Mg2Ta3O8 (space group C2/m) was studied in DFT-LDA, where its formation energy per atom equals -2.98 eV/atom.
In4AlSb4As (space group R3m) was studied in BLYP (remark: doubtful: it includes the strain energy of another functional's geometry), where its formation energy per atom equals -0.22 eV/atom.
monoclinic Fe2Pt3Cu2 (space group No. 12) was studied in HSE06 hybrid DFT, where its formation energy per atom equals -0.27 eV/atom.
Within DFT-LDA, B8 MgTe (+1.5% biaxial strain in the (0001) plane) is found to have an average volume per atom of 26.1 A^3/atom. When unstrained MgTe (P63mc) is measured, the volume is 33.00 Å³/atom (diffraction).